First-principles data

Within r²SCAN+rVV10, SiTeS (P2$_{1}$/c) is found to have a lattice thermal conductivity in its best direction at 300 K by the Boltzmann equation in r2SCAN of 3.23 W/(m K).
Within r²SCAN, Al4CO4 (Cmc21) is found to have a lattice thermal conductivity along a at 300 K by the Boltzmann equation in r2SCAN of 59.75 W/(m K), a lattice thermal conductivity along b at 300 K by the Boltzmann equation in r2SCAN of 37.10 W/(m K), a lattice thermal conductivity along c at 300 K by the Boltzmann equation in r2SCAN of 46.35 W/(m K), a free path beyond which half of the heat is carried at 300 K by the Boltzmann equation in r2SCAN of 201.1 nm, a mean lattice thermal conductivity with one isotope of each element at 300 K by the Boltzmann equation in r2SCAN of 47.82 W/(m K) and a share of the heat-carrying phonons' scattering that is by four-phonon collisions at 300 K by the Boltzmann equation in r2SCAN of 3.2 %.
Rb$_{3}$Sb$_{2}$Br$_{9}$ (P-3c1) was studied in HSE06, where its calculated least direct gap equals 2.55 eV. As measured, Rb3Sb2Br9 (P-3m1) has an optical gap of 2.48 eV (at an unstated temperature).
Y5RhAu9 (I4mm) was studied in r²SCAN, where its formation energy equals -0.87 eV per atom.
Within Boltzmann equation in r²SCAN, TlCu$_{2}$SbS$_{4}$ (Ama2) (temperature: 300) is found to have a mean lattice thermal conductivity in r2SCAN at 300 K of 0.58 W/(m K), a lattice thermal conductivity in its worst direction at 300 K by the Boltzmann equation in r2SCAN of 0.54 W/(m K), a ratio of the best direction's lattice thermal conductivity to the worst's at 300 K by the Boltzmann equation in r2SCAN of 1.15, a mean width of the phonons, as a share of their frequency, at 300 K by the Boltzmann equation in r2SCAN of 6.45 % and a share of the lattice thermal conductivity that is tunnelling between modes at 300 K by the Boltzmann equation in r2SCAN of 23.25 %.
ordered Mg$_{0.75}$Zn$_{0.25}$O (Pm-3m) was studied in Boltzmann equation in r²SCAN, where its share of the lattice thermal conductivity that is tunnelling between modes at 300 K by the Boltzmann equation in r2SCAN equals 3.00 %, its ratio of the best direction's lattice thermal conductivity to the worst's at 300 K by the Boltzmann equation in r2SCAN equals 1.00, its lattice thermal conductivity in its worst direction at 300 K by the Boltzmann equation in r2SCAN equals 23.15 W/(m K), its mean width of the phonons, as a share of their frequency, at 300 K by the Boltzmann equation in r2SCAN equals 1.50 % and its mean lattice thermal conductivity in r2SCAN at 300 K equals 23.2 W/(m K).
Within r²SCAN, tantalum aluminum carbide (Ta$_{3}$AlC$_{2}$) (R3m) is found to have a shear modulus of 169 GPa and a Young's modulus of 410 GPa.
magnesium titanium hydride (Mg$_{2}$TiH$_{6}$) (P-3m1) was studied in r²SCAN, where its bulk modulus equals 31 GPa.
aluminum silicide (AlSi) (P-1) was studied in r²SCAN, where its volume equals 20.0 Å³ per atom.
manganese iron nickel boride (MnFeNi$_{2}$B$_{4}$) (Pmm2) was studied in r²SCAN, where its shear modulus equals 155 GPa and its Young's modulus equals 386 GPa.
Within HSE06, intrinsic part, bands filled at 300 K, protactinium tin nitride (Pa$_{3}$SnN$_{4}$) (P4/mmm) is found to have a spin Hall conductivity in HSE06 of -48 ħ/e S/cm and a spin Hall conductivity in HSE06 with the spin along its own flow of 22 ħ/e S/cm.
Mo5IrB4 (P4/m) was studied in r²SCAN, where its density equals 10.53 g/cm³, its energy above competing phases equals 123 meV/atom, its cohesive energy equals 6.35 eV/atom and its states at Fermi level equals 0.63 per eV per atom.
The (0001) surface of scandium niobium oxide (ScNb$_{3}$O$_{6}$) (P6$_{3}$22) was studied in r²SCAN, where its ionization potential equals 2.31 eV.
holmium chromium germanide (HoCr$_{6}$Ge$_{4}$) (C2) was studied in r²SCAN, where its volume equals 16.0 Å³ per atom.
K8Ba7Cu8O15 (Pm) was studied in r²SCAN+U, where its bulk modulus equals 53 GPa.
ZnAlPSe (R3m) was studied in r²SCAN+rVV10, where its calculated band gap equals 2.07 eV.
delta-AlO(OH) (Pmn2$_{1}$) was studied in r²SCAN, where its calculated band gap equals 6.86 eV.
Within phonons at Γ and the response to a field (r²SCAN+D4), ZnAs$_{2}$Cl$_{2}$ (R-3m) (temperature: 900, bands: hse06, carriers: electrons, doping: 19) is found to have a static permittivity, as AMSET was given it of 8.9 and a polar phonon's effective energy of 24 meV.
ordered Sn$_{0.5}$Ge$_{0.5}$Se (R3m) was studied in HSE06 with spin-orbit coupling, where its calculated band gap equals 0.39 eV.
The (110) surface of pyrite-type RuSe$_{2}$ was studied in r²SCAN, where its surface energy equals 1.36 J/m².
LiCuGe$_{2}$Te$_{3}$ (Cm) was studied in r²SCAN, on the structure from HSE06, of the electrons alone, at long wavelengths, where its refractive index in r2SCAN equals 4.670 and its birefringence in r2SCAN equals 0.960.
Within HSE06, scandium indium sulfide (Sc$_{3}$InS$_{6}$) (R3) is found to have a calculated least direct gap of 2.83 eV.
Within HSE06, Ge2TeSe (R-3m) is found to have a volume of 24.2 Å³ per atom.
Within the Bethe-Salpeter equation (on r²SCAN's bands), barium niobium fluoride (BaNbF7) (P21/m, monoclinic) (gap: G0W0) is found to have a binding energy of the lowest singlet exciton by the Bethe-Salpeter equation of 3.080 eV, a separation of the lowest singlet from the first that isn't dark of 255 meV and a height of the lowest singlet exciton above the lowest triplet of 171.3 meV.